Pt5Se6Te4 in P-3m1, No. 164; DFT-LDA; density of states N(E) averaged over approximately E_F ± 0.4 eV: 0.368 states/eV per atom
MgAg2TiSe4 in I-4, (100) surface, 8.9 Å film; HSE06 hybrid DFT; ionization potential: 6.53 eV
Ti4Fe5Al in P4/mmm, No. 123; DFT (PBEsol); density of states N(E) averaged over approximately E_F ± 0.4 eV: 0.639 states/eV per atom
MgCd2Hg2Se5(100) surface in I-4m2, No. 119, t_film = 4.3 Å; HSE06 hybrid DFT; electron affinity: 3.75 eV
TaVAl6 in P4/mmm, Ge substituting for Al (next to 8 Al and 4 V), 8.33% Ge; PBEsol+DMFT; largest paramagnetic-state d-shell local moment at long times: 0.503 μ_B; instantaneous d-shell moment (maximum over sites): 1.933 μ_B
Sc3MnS4 in Pm-3m, No. 221; r2SCAN meta-GGA; density of states N(E) averaged over approximately E_F ± 0.4 eV: 0.430 states/eV per atom; spin polarisation near the Fermi level: -31.01 %; Hill shear modulus: 56.66 GPa; E_Hill: 143.2 GPa; maximum site-projected spin moment: 4.219 μ_B; Poisson's ratio (Hill): 0.264
Ti2MoAl3, (100) slab, ~8 Å thick, indexed on the ordered crystal's axes; HSE06 hybrid DFT; work function Φ: 4.20 eV
ZrGeO4 in C2/c, Ir substituting for Ge, 1 in 4; vdW-DF-C09; net spin magnetic moment per cell: 1 μ_B; maximum site-projected spin moment: 0.598 μ_B
Ta3Nb4Mn(110) surface in P4/mmm, No. 123, t_film = 9.1 Å; HISS (remark: doubtful: it includes the strain energy of another functional's geometry); surface energy per unit area: 2.67 J/m²
chalcopyrite AgGaTe2; r2SCANh; calculated width of the largest electronic gap close to E_F: 1.246 eV; calculated energy of the lowest unoccupied state relative to the highest occupied state: 1.246 eV; vs observed: band gap = 1.32 eV (chalcopyrite, direct)
TaW2MoAs6 in Cm, No. 8, V_W^0 center (6-fold site), 30-atom simulation cell; MS-PBEl; density of states N(E) averaged over approximately E_F ± 0.4 eV: 0.407 states/eV per atom
galena (PbS), Ir_Pb center, 6.25% Ir doping; RS-DDH (remark: doubtful); net spin magnetic moment per cell: 1 μ_B; maximum site-projected spin moment: 0.298 μ_B
ScZrZn2(110) surface in P4/mmm, No. 123, t_film = 4.6 Å; HSEsol+SOC; work function Φ: 3.65 eV
Sc3RuAg2(110) surface in P4/mmm, No. 123, t_film = 4.6 Å; AM05; work function Φ: 3.02 eV
Pb3Sn2Se4Te in Cm; r2SCAN meta-GGA (remark: doubtful: the cell's symmetry or starting geometry may have kept it from a lower structure); length of lattice vector a: 7.557 Å; b-axis length: 4.372 Å; cell length c: 18.11 Å
HgZnSTe in I212121, No. 24, V_Zn^0 center, 32-atom simulation cell; HSE06 hybrid DFT; greatest distance moved by any host atom: 0.650 Å
alpha-HgS; DFT (PBEsol); calculated width of the largest electronic gap close to E_F: 1.283 eV; calculated energy of the lowest unoccupied state relative to the highest occupied state: 1.283 eV; vs observed: band gap = 2.0 eV
La2BiTe in I41/amd, No. 141, Bi_Te^0 center, 32-atom supercell, referenced to the pure elements; r2SCAN+SOC (remark: doubtful: it includes the strain energy of another functional's geometry); defect formation energy: 1.04 eV
SrCu2O3 in Cmmm, No. 65, Bi_Sr center, on 1 of 6 sublattice sites; r2SCAN meta-GGA; length of lattice vector a: 3.948 Å; b-axis length: 11.48 Å; cell length c: 3.471 Å; average bond length at the dopant site (8 nearest neighbors): 2.533 Å; ΔV/V (per-atom volumes): -0.639 %
In15PbO24 in R-3; vdW-DF2 (remark: doubtful); calculated width of the largest electronic gap close to E_F: 0.778 eV
CdZn4S3Te2(100) surface in Imm2, No. 44, t_film = 8.1 Å; r2SCAN meta-GGA; electron affinity: 3.62 eV
Y3ScAg2(110) surface in P4/mmm, No. 123, t_film = 10.0 Å; HSE03; density of states N(E) averaged over approximately E_F ± 0.2 eV: 0.876 states/eV per atom
KMnO4, (001) film, about 11 Å thick, with S for the outermost O; HISS; calculated E_gap: 1.72 eV
NaTaOCl4 in C2/m, No. 12, atomically thin sheet, 1 layer thick; MVS; calculated lowest direct band-gap energy E_dir: 3.776 eV
Mg2B in P-3m1, (11-20) surface, 9.4 Å film; DFT (PBEsol); surface energy per unit area: 1.26 J/m²
Ta3B2 in P4/mbm, No. 127; r2SCAN+SOC; density of states N(E) averaged over approximately E_F ± 0.4 eV: 0.272 states/eV per atom
Au2CuSn4 in C2/m, No. 12; GAM; density of states N(E) averaged over approximately E_F ± 0.2 eV: 0.344 states/eV per atom
MgZn2N2(10-11) surface in P-3m1, No. 164, t_film = 5.1 Å; HSE06 hybrid DFT; calculated lowest direct band-gap energy E_dir: 1.202 eV
VSe5, atomically thin sheet; r2SCAN+D3(BJ); spin polarisation near the Fermi level: 39.68 %; maximum site-projected spin moment: 1.305 μ_B
TaCo2Al in Fm-3m, No. 225, Sb_Co center, on 1 of 16 sublattice sites; r2SCAN meta-GGA; length of lattice vector a: 5.994 Å; average bond length at the dopant site (8 nearest neighbors): 2.738 Å; ΔV/V (per-atom volumes): 3.688 %
Y4Ni2Si3Ge in Cm, No. 8; rVV10; density of states N(E) averaged over approximately E_F ± 0.4 eV: 0.599 states/eV per atom; spin polarisation near the Fermi level: 9.48 %; maximum site-projected spin moment: 0.197 μ_B
face-centered cubic Pt(311) surface, t_film = 7.1 Å; BEEF-vdW; surface energy per unit area: 1.85 J/m²; vs observed: Pt (Fm-3m): mean surface energy = 2.28 J/m² (polycrystal)